Simulation summary

Within SevenNet-l3i5 (machine-learned potential), BaTaNb$_3$O$_6$ in I4/mmm, No. 139 is found to have a volume per atom of 13.6 Å³ per atom.

ZrAl17B36 in R-3m was studied in DFT-r2SCAN, where its a-axis length equals 8.985 Å and its unit cell dimension c equals 19.93 Å.

LaYAgAl(110) surface in P4mm, No. 99 (5.0-Å-thick slab) was studied in r²SCAN+SOC, where its surface formation energy equals 0.99 J/m^2.

Within DFT-r2SCAN, a neutral As vacancy in ordered Ga$_{0.25}$Al$_{0.75}$P$_{0.5}$As$_{0.5}$ in Amm2, No. 38 (32-atom cell, μ$_i$ = μ$_i$(pure element)) is found to have an E$_f$ of 4.24 eV.

FeCo$_4$Ni(11$\bar{2}$0) surface in P3m1, No. 156 (4.9-Å-thick slab) was studied in DFT-r2SCAN, where its maximum local spin moment equals 3.217 μ_B.

A neutral O vacancy (next to 2 Ga) in BiGaO$_3$ in P2$_1$/c, No. 14 (40-atom cell, μ$_i$ = μ$_i$(pure element)) was studied in DFT-r2SCAN, where its E$_f$ equals 4.37 eV.

InGa$_2$N$_2$As(100) surface in Imm2, No. 44 (5.2-Å-thick slab) was studied in DFT-HSE06 (remark: doubtful), where its theoretical VBM–CBM gap equals 0.30 eV.

Within r²SCAN+D3(BJ), AgCd$_2$AlS$_4$ in Ama2, No. 40 (remark: doubtful: it includes the strain energy of another functional's geometry) is found to have a ΔH$_f$ of -0.82 eV atom⁻¹.

Al-site Sc in 2H-CuAlO$_2$ in P6$_3$/mmc, No. 194 (1-in-8 replacement) was studied in DFT-r2SCAN, where its theoretical widest DOS gap near the Fermi level E$_F$ equals 2.265 eV and its theoretical electronic gap between occupied and empty levels equals 2.265 eV.

ScCoRhSn in Pmmm, No. 47 was studied in DFT-HSE06, where its DOS near E$_F$ (about ±0.4 eV) equals 0.232 states/eV per atom, its spin polarization near E$_F$ equals 24.45 %, its shear modulus (VRH average) equals 66.82 GPa, its VRH-averaged elastic modulus E equals 171.6 GPa, its maximum local spin moment equals 1.659 μ_B and its E$_{mix}$ (ref. ScCo$_2$Sn and ScRh$_2$Sn, both P4/mmm) equals -50.30 meV/atom.

A 2D sheet of ordered Sb$_2$Se$_{0.5}$Te$_{2.5}$ in P2/m, No. 10 (thickness 1 layer) was studied in r²SCAN+rVV10, where its valence band maximum below the vacuum level equals 5.04 eV.

ordered Ba$_{2.5}$Ca$_{0.5}$Mg$_2$(110) surface in P4/mmm, No. 123 (12.2-Å-thick slab) was studied in AM05, where its DOS near E$_F$ (about ±0.2 eV) equals 0.909 states/eV per atom.

The (110) surface of CaZr4Zn5 in P4/mmm (9.5 Å film) was studied in MS-B86bl, where its DOS near E$_F$ (about ±0.2 eV) equals 0.819 states/eV per atom.

Within DFT-HSE06, UOs$_2$(10$\bar{1}$0) surface in P6$_3$/mmc, No. 194 (14.0-Å-thick slab) is found to have a DOS near E$_F$ (about ±0.2 eV) of 1.034 states/eV per atom.

Within DFT-PBEsol, the (010) surface of Ca5MgS6 in C2/m (5.9 Å film) is found to have a surface formation energy of 1.05 J/m^2.

Within DFT-HSE06, neutral Au on the Ca site in CaLaAuSn in F$\bar{4}$3m, No. 216 (supercell size: 32 atoms) is found to have a theoretical electronic gap between occupied and empty levels of 0.000 eV.

Within DFT-r2SCAN, a film with its surfaces parallel to the (001) planes of ZrMnGe (approximately 14 Å thick, indexed in the unit cell of the ordered structure) (remark: doubtful) is found to have an electron work function of 3.16 eV.

Zr$_4$AgZn(110) surface in P4/mmm, No. 123 (9.2-Å-thick slab) was studied in SevenNet-0 (machine-learned potential), where its surface formation energy equals 1.36 J/m^2.

Within LAK, Al-site Si (site 3 of 3) in Ca$_2$Pd$_3$Al$_4$Ge in P$\bar{4}$m2, No. 115 (25% Si substitution) is found to have a DOS near E$_F$ (about ±0.4 eV) of 0.421 states/eV per atom.

Within DFT-PBEsol, Pt$_3$Au in Pmmm, No. 47 is found to have a ΔH$_f$ of 0.06 eV atom⁻¹.

ordered Sn$_{2.5}$Si$_{0.5}$N$_4$ in R$\bar{3}$m, No. 166 was studied in DFT-HSE06, where its electron effective mass m* equals 0.17 m0.

A neutral S vacancy (site 1 of 2) in La$_8$P$_4$S$_3$ in C2/m, No. 12 (30-atom cell, μ$_i$ = μ$_i$(pure element)) was studied in DFT-PBEsol, where its E$_f$ equals 4.91 eV.

Within GW (G₀W₀@r²SCAN), ordered Zr$_{0.5}$Ti$_{0.5}$O$_2$(100) surface in P$\bar{4}$2$_1$m, No. 113 (7.1-Å-thick slab) is found to have a theoretical direct gap E$_g$,dir of 5.176 eV. Measurements on bulk Zr0.5Ti0.5O2 (alloy, Pbcn) find a band gap of 3.65 eV (diffuse reflectance at room temperature).

Ir$_2$Co$_3$Ag(11$\bar{2}$0) surface in P3m1, No. 156 (6.6-Å-thick slab) was studied in DFT-HSE06 (remark: doubtful: it includes the strain energy of another functional's geometry), where its surface formation energy equals 1.89 J/m^2.

BaUTe4 in C2/m was studied in DFT-PBEsol, where its volume per atom equals 32.6 Å³ per atom.

Within DFT-PBEsol, Si-site Na in Cr$_3$Si in Pm$\bar{3}$n, No. 223 (1-in-8 replacement) is found to have a DOS near E$_F$ (about ±0.4 eV) of 0.688 states/eV per atom.

SrAu$_3$(11$\bar{2}$0) surface in R$\bar{3}$m, No. 166 (9.3-Å-thick slab) was studied in DFT-HSE06 (remark: doubtful), where its electron work function equals 4.11 eV.

Within DFT-HSE06, CoPSe in Pca2$_1$, No. 29 is found to have an a-axis length of 5.556 Å, a cell parameter along the b axis of 5.590 Å, a unit cell dimension c of 5.549 Å, a mass density of 6.510 g/cm³, an average nearest-neighbor distance of 2.257 Å and a minimum atomic pair distance r$_{min}$ of 2.244 Å. Measurements on CoPSe (pyrite-type derivative, Pa-3) find a density of 6.29 g/cm³ (298 K, high-pressure modification, X-ray density).

beta-NaBH$_4$(110) surface in P4$_2$/nmc, No. 137 (9.0-Å-thick slab) was studied in DFT-r2SCAN, where its surface formation energy equals 0.13 J/m^2.

Within DFT-r2SCAN, a neutral Co vacancy in Ba$_2$UCoS$_6$ in Fm$\bar{3}$m, No. 225 (supercell size: 40 atoms) (remark: doubtful: the run may have ended in a false, metastable or unconverged electronic or spin state) is found to have a DOS near E$_F$ (about ±0.4 eV) of 0.536 states/eV per atom, a spin polarization near E$_F$ of 20.27 %, a net magnetic moment of the simulation cell (spin only) of 0.731 μ_B and a maximum local spin moment of 0.248 μ_B.

Within DFT-PBEsol, Mg$_4$CuO$_5$(110) surface in I4/mmm, No. 139 (8.4-Å-thick slab) (remark: doubtful) is found to have an electron work function of 3.67 eV.

Within HSE06+D3(BJ), ZrTaSn$_2$Se$_8$ in P2/m, No. 10 is found to have a DOS near E$_F$ (about ±0.4 eV) of 0.165 states/eV per atom.